Computed values

NiCo4Fe2, film, in (100) orientation,, slab thickness of about 10 Å, surface indexed in the ordered cell / GGA-PBEsol / workfunction: 4.6 eV
rhombohedral CrAl3Cd2S8 (space group R-3m) / WC (remark: doubtful: it includes the strain energy of another functional's geometry) / alloy formation enthalpy from the Fd-3m parent compounds CdCr2S4 and CdAl2S4: -1.803 meV atom⁻¹
PdSe2 (space group Pa-3), (010) surface, 12.5 Å film / PW91 / calculated VBM–CBM gap: 0.0 eV [experiment: bulk PdSe2 (distorted pyrite-type orthorhombic, Pbca): band gap = 0.4 eV]
monoclinic NbZrHfS6 (space group Cm), P at the S position (next to 1 Nb and 2 Zr), doped with 16.7% phosphorus / LDA / mean density of states in a window of roughly ±0.4 eV centred on EF: 0.197 states/eV per atom
rhombohedral GaInAsSb (space group R3m), Cd at the Ga position, substitution level 1/7 / r²SCAN+rVV10 (remark: doubtful: it includes the strain energy of another functional's geometry) / ΔE_sub: 0.0 eV
trigonal ordered Ge1.5Si1.5C (space group P3m1), (11-20) slab, 5.0 Å thick film / GGA-PBE / calculated VBM–CBM gap: 0.0 eV
cubic HgBa (space group Pm-3m), (110) slab, 14.4 Å thick film / GGA-PBE / mean density of states in a window of roughly ±0.2 eV centred on EF: 0.794 states/eV per atom
orthorhombic Co2MoB4 (space group Immm), (100) slab, 7.6 Å thick film / GGA-PBE / workfunction: 5.2 eV
orthorhombic TaTiSi4 (space group Amm2), (010) slab, 7.1 Å thick film / r²SCAN+SOC (remark: doubtful: it includes the strain energy of another functional's geometry) / γ_surf: 1.9 J/m²
arsenopyrite-type cobalt diantimonide, (001) slab, 5.8 Å thick film / r²SCAN / workfunction: 4.3 eV
B2 RuTi (space group Pm-3m) / r²SCAN / mean density of states in a window of roughly ±0.4 eV centred on EF: 0.239 states/eV per atom
alpha-quartz silicon(IV) oxide / GGA-PBEsol / average volume per atom: 13 Å³/atom [experiment: volume = 12.57 Å³/atom (diffraction)]
trigonal SnGeSSe3 (space group P3m1), Bi at the Se position (site 3 of 3), substitution level 1/12 / PBE+D3(BJ) / ΔE_sub: 0.1 eV
rhombohedral Zn2CuIrSc4 (space group R-3m) / AM05 (remark: doubtful: the average over energy may be far from the value at the Fermi level itself, and can even change the other way) / mean density of states in a window of roughly ±0.4 eV centred on EF: 0.676 states/eV per atom
PtCoO2 (space group R-3m), (11-20) surface, 8.4 Å film / LDA / workfunction: 4.8 eV
rhombohedral zinc silicon nitride (space group R3m) / SevenNet-l3i5 (machine-learned potential) / bulk modulus B: 185 GPa
CuAu-type BiNa, (110) slab, 12.0 Å thick film / GGA-PBEsol (remark: doubtful) / mean density of states in a window of roughly ±0.2 eV centred on EF: 0.606 states/eV per atom
orthorhombic Al6WNb (space group Cmmm), neutral Al-on-Nb antisite defect, 32 atoms/cell / LDA / mean density of states in a window of roughly ±0.4 eV centred on EF: 0.366 states/eV per atom
molybdenum(IV) selenide, free-standing 2D crystal / LDA / VBM depth below vacuum: 5.5 eV
tetragonal lead zirconate titanate 50/50 (space group I4mm) / GGA-PBE (remark: doubtful: it includes the strain energy of another functional's geometry) / ΔEf: -2.4 eV atom⁻¹
orthorhombic ordered Mg0.75Zn0.25F2 (space group Immm) / PET-MAD-S 1.6+D3(BJ) (machine-learned potential) / ΔEf: -3.6 eV atom⁻¹
CdHgI4 (space group P-4m2), neutral H interstitial, 24-atom cell, from the pure elements / LDA (remark: doubtful: it includes the strain energy of another functional's geometry) / E_form: 1.3 eV
WMoN (space group Imma) / MACE-MPA-0 (machine-learned potential) / average volume per atom: 12 Å³/atom
HgZn3S2Se2 (space group Pmm2), P substituting for S (next to 4 Zn), 1 in 8 / r²SCAN / cell parameter a: 3.961 angstrom / lattice constant b: 3.993 angstrom / unit-cell parameter c: 11.45 angstrom / avg. dopant–NN distance (4 neighbors): 2.312 angstrom / lattice volume change on a per-atom basis: 0.033 %